Calculated properties

compound & space group & case & functional & V/N [Å^3/atom] & experiment \\
\hline
Al4PAsSb2 & Cm, no. 8 & +1% biaxial strain parallel to (100) & MACE-MPA-0+D3(BJ) (machine-learned potential) & 25.0 & - \\
Cd2ZnSSe2 & Cm, no. 8 & +1% biaxial strain parallel to (100) & SevenNet-0 (machine-learned potential) & 26.7 & - \\
Ti2CoCu & P4/mmm, no. 123 & - & PET-OMat-S (machine-learned potential) & 13.8 & - \\
MgZnSe2 & R-3m & - & r2SCAN & 19.6 & - \\
Hf3NiSi4 & Pm, no. 6 & - & PET-OMat-S (machine-learned potential) & 16.2 & - \\
In6P2NAs3 & P31m & - & MACE-MPA-0 (machine-learned potential) & 25.7 & - \\
perovskite-type rubidium niobate & Amm2, no. 38 & +1% biaxial strain parallel to (001) & PBEsol & 13.6 & unstrained RbNbO3 (Amm2): volume 13.63 Å³/atom (300 K, diffraction) \\
SnPb2Ge3 & I-4m2 & - & PBE & 32.3 & - \\
PbSrRu2O6 & Imm2 & - & SevenNet-l3i5 (machine-learned potential) & 12.7 & - \\
LiNbSe3 & C2 & - & PBE & 22.7 & - \\
Pb2LaVO6 & Pmm2, no. 25 & - & MACE-MPA-0 (machine-learned potential) & 17.5 & - \\
MgZnO2 & I-42d & - & LDA & 12.0 & - \\
rock salt strontium oxide & Fm-3m, no. 225 & - & r2SCAN+D3(BJ) & 17.1 & volume 17.19 Å³/atom (298 K, diffraction) \\
cubic calcium titanate & Pm-3m, no. 221 & - & r2SCAN & 11.5 & CaTiO3 (Pnma): volume 11.17 Å³/atom (298 K, diffraction) \\
CsSr2AsCl2 & P-6m2 & - & PBEsol & 33.2 & - \\
ordered Sn0.125Si0.875C & R3m, no. 160 & +3% biaxial strain parallel to (0001) & PBE & 11.8 & - \\
Sb4S3Te3 & C2/m & - & LDA & 27.0 & - \\
H2MnO2 & C2/m & +1% uniaxial strain along [100] & rev-vdW-DF2 & 8.8 & unstrained H2MnO2 (P-3m1): volume 8.20 Å³/atom (300 K, diffraction) \\
CsPbI2Br & Pmmm, no. 47 & initially P21/m & PBEsol & 43.9 & CsPbI2Br (P21/m): volume 48.16 Å³/atom (295 K, diffraction) \\
AuSn2 & Fm-3m, no. 225 & - & revPBE & 26.8 & AuSn2 (Pbca): volume 23.88 Å³/atom (diffraction) \\
LaIrSi3 & I4mm, no. 107 & -3% biaxial strain parallel to (001) & PBEsol & 17.1 & unstrained LaIrSi3 (I4mm): volume 17.99 Å³/atom (diffraction) \\
TaNbO4 & P21/c & +1.5% uniaxial strain along [100] & PBEsol & 11.7 & - \\
diiron arsenide & P4/nmm, no. 129 & - & MACE-MPA-0 (machine-learned potential) & 13.0 & volume 13.10 Å³/atom (diffraction) \\
ordered Sb2Se1.5S1.5 & Pmn2_1, no. 31 & - & PET-MAD-S 1.6+D3(BJ) (machine-learned potential) & 26.3 & - \\